r2SCAN+rVV10 run on CuNbCO5 [C2/c] finished: maximum magnetic moment on an individual atom = 0.70 μ_B, saturation magnetization = 0.03 T, energy gain of the FM state over the most stable alternative spin configuration = -37 meV per magnetic atom
r²SCAN run on MnPtGa [F-43m] finished: maximum magnetic moment on an individual atom = 3.99 μ_B, saturation magnetization = 0.00 T, absolute DOS spin polarization at E_F = 0.00 %, energy gain of the FM state over the most stable alternative spin configuration = -134 meV per magnetic atom; vs experiment: saturation moment per atom 1.06 μB (C1_b half-Heusler)
r²SCAN run on Cu2Mn [Pmma] finished: maximum magnetic moment on an individual atom = 3.68 μ_B, saturation magnetization = 0.00 T, absolute DOS spin polarization at E_F = 0.00 %, energy gain of the FM state over the most stable alternative spin configuration = -247 meV per magnetic atom
r2SCAN+U run on CrNiO4Rh [Imma] finished: maximum magnetic moment on an individual atom = 2.43 μ_B, saturation magnetization = 0.16 T, energy gain of the FM state over the most stable alternative spin configuration = -35 meV per magnetic atom
r2SCAN+U run on CoNaO4Ta [Pc] (remark: the magnetic order is undecided) finished: maximum magnetic moment on an individual atom = 2.46 μ_B, saturation magnetization = 0.08 T, energy gain of the FM state over the most stable alternative spin configuration = -51.2 meV per magnetic atom
r2SCAN+U run on MoNi3O6 [P-3m1] finished: maximum magnetic moment on an individual atom = 1.64 μ_B, saturation magnetization = 0.00 T, energy gain of the FM state over the most stable alternative spin configuration = -85 meV per magnetic atom
r²SCAN run on BaFe12O19 [P63mc] finished: maximum magnetic moment on an individual atom = 3.82 μ_B, saturation magnetization = 0.67 T, energy gain of the FM state over the most stable alternative spin configuration = -346 meV per magnetic atom; vs experiment: BaFe12O19 (M-type hexagonal ferrite, P63/mmc): saturation magnetisation 0.48 T; BaFe12O19 (P63/mmc): ordered moment 4.27 μB (single crystal, for Fe, 4 K, single-crystal neutron diffraction)
r²SCAN run on AlBa2N3Ni [Pca21] finished: maximum magnetic moment on an individual atom = 1.04 μ_B, saturation magnetization = 0.00 T, energy gain of the FM state over the most stable alternative spin configuration = -38 meV per magnetic atom
r²SCAN run on BCoNi [Pnma] finished: maximum magnetic moment on an individual atom = 1.44 μ_B, saturation magnetization = 0.72 T, absolute DOS spin polarization at E_F = 67 %, energy gain of the FM state over the most stable alternative spin configuration = 80 meV per magnetic atom
r2SCAN+rVV10 run on AtCrTe [I41md] finished: maximum magnetic moment on an individual atom = 3.24 μ_B, saturation magnetization = 0.38 T, energy gain of the FM state over the most stable alternative spin configuration = 20 meV per magnetic atom
r2SCAN+rVV10 run on Fe2PdSb6 [Pnnm] finished: maximum magnetic moment on an individual atom = 1.45 μ_B, saturation magnetization = 0.00 T, absolute DOS spin polarization at E_F = 0.00 %, energy gain of the FM state over the most stable alternative spin configuration = -35 meV per magnetic atom
r2SCAN+U run on FeMn2O6Ru [R3] finished: maximum magnetic moment on an individual atom = 4.06 μ_B, energy gain of the FM state over the most stable alternative spin configuration = -180 meV per magnetic atom
r²SCAN run on BeCaMnP2 [P3m1] finished: maximum magnetic moment on an individual atom = 3.62 μ_B, saturation magnetization = 0.00 T, energy gain of the FM state over the most stable alternative spin configuration = -283 meV per magnetic atom
r²SCAN run on GaNi2Ta3 [C2/m] (remark: the magnetic order is undecided) finished: maximum magnetic moment on an individual atom = 0.47 μ_B, saturation magnetization = 0.05 T, absolute DOS spin polarization at E_F = 3 %, energy gain of the FM state over the most stable alternative spin configuration = 0.0 meV per magnetic atom
r2SCAN+U+rVV10 run on Mn2O6SiSn [I212121] finished: maximum magnetic moment on an individual atom = 4.26 μ_B, saturation magnetization = 0.00 T, energy gain of the FM state over the most stable alternative spin configuration = -13 meV per magnetic atom
r²SCAN run on B2Ca7 [Fmm2] (remark: the magnetic order is undecided) finished: maximum magnetic moment on an individual atom = 0.07 μ_B, saturation magnetization = 0.01 T, absolute DOS spin polarization at E_F = 4 %